Calculated properties

- TaNbN$_{2}$Cl$_{2}$ [Pmm2]: r2SCAN+rVV10 minimum optical phonon frequency at q = 0 128 cm-1, maximum zone-center phonon frequency without the nonanalytic correction 617 cm-1
- Sb$_{2}$S$_{3}$ [P2$_{1}$/m]: r2SCAN+rVV10 heat of formation -0.31 eV per atom; vs measured: Sb2S3 (Pnma): formation enthalpy -141.8 kJ/mol (298 K)
- ScHf$_{3}$CN$_{3}$ [Pm$\bar{3}$m]: isotropic Eliashberg theory in PBEsol isotropic Eliashberg T$_{c}$ 0.7 K
- Ti3Re3Si2P [P-62m]: DFT (PBE) heat of formation -0.78 eV per atom
- AlPO$_{4}$ [I$\bar{4}$]: HSE06 hybrid DFT calculated E$_{gap}$ 7.54 eV; vs measured: AlPO4 (phase not stated): optical gap 8.1 eV
- HfZrN2 [P63/mmc]: r2SCAN meta-GGA heat of formation -1.91 eV per atom
- TaWC (tantalum tungsten carbide) [P3m1]: isotropic Eliashberg theory in PBEsol isotropic Eliashberg T$_{c}$ 0.0 K
- Ra$_{2}$LaI$_{2}$Br$_{5}$ [P2$_{1}$/m]: HSE06 hybrid DFT calculated direct band gap 4.57 eV
- Zr$_{2}$Sb (zirconium antimonide) [I4/mmm]: DFT (PBEsol) ratio of the largest to the smallest principal resistivity 2.02, phonon-limited resistivity along the most conductive direction at 300 K 39.14 μΩ·cm, electrical resistivity of a square nanowire 8 nm wide at 300 K 55.7 μΩ·cm
- RbZn$_{4}$As$_{3}$ (rubidium zinc arsenide) [P4/mmm]: r2SCAN meta-GGA cell volume per atom 22.4 Å³/atom; vs measured: volume 22.52 Å³/atom (200 K, diffraction)
- diaspore (AlO(OH)): HSE06 hybrid DFT calculated E$_{gap}$ 7.68 eV
- BiBO3 [R-3c]: a calculation of effective masses (r2SCAN on HSE06's structure, without spin-orbit coupling) hole effective mass in the lightest direction 0.52 m_e, hole effective mass in the heaviest direction 1.05 m_e, energy separation between the highest and second-highest valence bands at the VBM k-point 2.03 eV, minimum energy separation to the next conduction band for states near the CBM 0.64 eV, minimum splitting between the top two valence bands near the VBM 1.93 eV